Simulation summary

formula; symmetry; functional; result; lab value
ordered inverse spinel magnesium indium oxide; P4122; r²SCAN; "Mg phonon band center 326 cm-1; In phonon band center 174 cm-1; O phonon band center 436 cm-1"; -
Ca2SeS; P4/mmm; r²SCAN; "Ca phonon band center 179 cm-1; Se phonon band center 139 cm-1; S phonon band center 197 cm-1"; -
Li6Pb2O7; P-1; r²SCAN; "Li phonon band center 386 cm-1; Pb phonon band center 135 cm-1; O phonon band center 369 cm-1"; -
half-Heusler HfRhBi; -; r²SCAN; "Hf phonon band center 120 cm-1; Rh phonon band center 165 cm-1; Bi phonon band center 114 cm-1"; -
ZnCoF6; R-3; r2SCAN+U; "Zn phonon band center 182 cm-1; Co phonon band center 386 cm-1; F phonon band center 328 cm-1"; -
TiAt2; P-3m1; r2SCAN+rVV10; "Ti phonon band center 162 cm-1; At phonon band center 64 cm-1"; -
Ag2Al2TeSe3; C2; r2SCAN+rVV10; "Ag phonon band center 74 cm-1; Al phonon band center 303 cm-1; Te phonon band center 114 cm-1; Se phonon band center 150 cm-1"; -
LiFeAs; P4/nmm; r²SCAN; "average phonon frequency ⟨ω⟩ 209 cm-1; θD (from mean phonon frequency) 400 K; width of the largest phonon bandgap 16 cm-1; ZPE 38.8 meV per atom; cv at 298 K 0.495 J g⁻¹ K⁻¹"; Debye temperature = 310 K (single crystal, calorimetric, T^3 term of normal-state heat capacity in 9 T)
RuP2O7; P-1; r²SCAN; "Ru phonon band center 267 cm-1; P phonon band center 626 cm-1; O phonon band center 531 cm-1"; -
CoAuS2; P63/mmc; r²SCAN; "Co phonon band center 273 cm-1; Au phonon band center 77 cm-1; S phonon band center 337 cm-1"; -
Bi2ZnSnO6; P21/c; r²SCAN; "Bi phonon band center 96 cm-1; Zn phonon band center 154 cm-1; Sn phonon band center 208 cm-1; O phonon band center 365 cm-1"; -
CaMg2S3; P-3m1; r²SCAN; "Ca phonon band center 201 cm-1; Mg phonon band center 210 cm-1; S phonon band center 226 cm-1"; -